Computed values

Task: estimate the r2SCAN meta-GGA result for Ba2MgZn4Al3 (space group P-4m2).
Answer: mean Bader charge on barium atoms 1.17 e, mean Bader charge on magnesium atoms 1.34 e, mean Bader charge on zinc atoms -1.05 e and mean Bader charge on aluminum atoms 0.17 e

Q: What does r2SCAN meta-GGA give for PdPt5Zn2 (space group Pbam)?
A: The g(EF) is 0.98 per eV per atom.

Task: estimate the r²SCAN shifted to the HSE06 gap result for BiMgRuO6 (space group P-31c).
Answer: n⊥c (λ = 589 nm) 4.20 and real part of the refractive index for E ∥ c at 589 nm 2.78

Task: estimate the r²SCAN+rVV10 result for EuLu2Te4 (space group P2/m).
Answer: calculated band gap 0.00 eV

Q: What does r2SCAN meta-GGA give for LiLa2Ge4Si2 (space group Cmmm)?
A: The lightness (L*) is 81, the redness (a*) is 1, the CIE b* is 6 and the C*ab is 6.

Task: estimate the r2SCAN meta-GGA result for MgRh2Sn2 (space group P4/mbm).
Answer: DOS at the Fermi level (SOC included) 0.23 per eV per atom

Task: estimate the r2SCAN meta-GGA result for ScRuRhIn (space group Pmmm).
Answer: lightness (L*) 74, redness (a*) 1, CIE b* 2 and C*ab 3

Task: estimate the r2SCAN meta-GGA result for Sr5Ag2In (space group I4/mcm).
Answer: product of resistivity and electron mean free path along the least favourable axis 39.3 ×10⁻¹⁶ Ω m² and degree of spin polarization of the current 12 %

Q: What does r2SCAN meta-GGA give for KNaAl2O(AsO4)2 (space group Pnma)?
A: The atomic volume is 12.9 Å³ per atom.
Measurements on it find a volume of 12.90 Å³/atom (diffraction).

Task: estimate the r2SCAN meta-GGA result for KBaY(BO3)2 (space group R3m).
Answer: 2p orbital population per B atom (occupied states) 1.0, occupied B 2p band center relative to the valence band maximum -4.38 eV, 2p orbital population per O atom (occupied states) 5.0 and occupied O 2p band center relative to the valence band maximum -2.72 eV

Q: What does r2SCAN meta-GGA give for SrMg8Pd4 (space group I4/mmm)?
A: The magnitude of the Pd quadrupole coupling constant is 158 MHz and the highest nuclear quadrupole resonance frequency of palladium is 47.3 MHz.

Q: What does r²SCAN+U give for TlU3O9 (space group Cmmm)?
A: The dNN(U–O) is 2.03 Å and the dNN(Tl–O) is 3.53 Å.

Q: What does r2SCAN meta-GGA give for SrScNi10 (space group Pmmm)?
A: The magnetisation μ0M is 0.33 T and the spin polarisation P(EF) is -61 %.

Q: What does r²SCAN+rVV10 shifted to the HSE06 gap give for Ag2MnGeTe4 (space group Pmn21)?
A: The refractive index along the a axis at 589 nm is 3.24, the refractive index along the b axis at 589 nm is 3.24 and the real part of the refractive index for E ∥ c at 589 nm is 3.53.

Q: What does r²SCAN+rVV10 give for Cs2CeY2S6 (space group C2/m)?
A: The 3p orbital population per S atom (occupied states) is 4.8 and the occupied S 3p band center relative to the valence band maximum is -1.16 eV.

Task: estimate the r2SCAN meta-GGA result for Zr4SiAs (space group P4/mcc).
Answer: atomic volume 19.6 Å³ per atom

Task: estimate the r2SCAN meta-GGA result for K2CoAgH6 (space group P-3m1).
Answer: mean Bader charge on potassium atoms 0.82 e, mean Bader charge on cobalt atoms 0.42 e, mean Bader charge on silver atoms 0.20 e and mean Bader charge on hydrogen atoms -0.38 e

Task: estimate the r2SCAN meta-GGA result for Mo2Ir3B5 (space group Imm2).
Answer: enthalpy of formation -0.40 eV per atom

Task: estimate the r2SCAN meta-GGA result for TaRh2Zn (space group Fm-3m).
Answer: wavelength of the reflectance dip 520 nm and reflectivity at the bottom of the spectral dip 37 %

Q: What does r2SCAN meta-GGA give for Zr3NiIr2Zn2Ga (space group Amm2)?
A: The enthalpy of formation is -0.72 eV per atom.

Task: estimate the r2SCAN meta-GGA result for Li3AuS2 (space group Ibam).
Answer: m*h,∥c 0.22 m_0, m*h,b 1.3 m_0 and hole effective mass along [100] 1.3 m_0

Task: estimate the r²SCAN+U+rVV10 result for NH4MnPO4·H2O (space group Pnma).
Answer: in-plane electron effective mass 0.48 m_0, electron DOS effective mass 0.48 m_0, Nc at 300 K 8.3e+18 per cm³, gap to the next-higher conduction band in the same spin channel 0.41 eV, effective hole mass 8.5 m_0 and in-plane mh* 5.7 m_0

Task: estimate the r2SCAN meta-GGA result for Ag9GaSe6 (space group P213).
Answer: principal component of the electric field gradient at the gallium site -1.72 ×10²¹ V/m², gallium electric field gradient (EFG) asymmetry parameter 0.00, magnitude of the Ga quadrupole coupling constant 7.11 MHz and highest nuclear quadrupole resonance frequency of gallium 3.55 MHz

Task: estimate the r2SCAN meta-GGA result for LaSc2In2 (space group P4/mbm).
Answer: optical reflectivity R at 450 nm 50 %, optical reflectivity R at 550 nm 50 %, optical reflectivity R at 633 nm 55 % and optical reflectivity R at 650 nm 55 %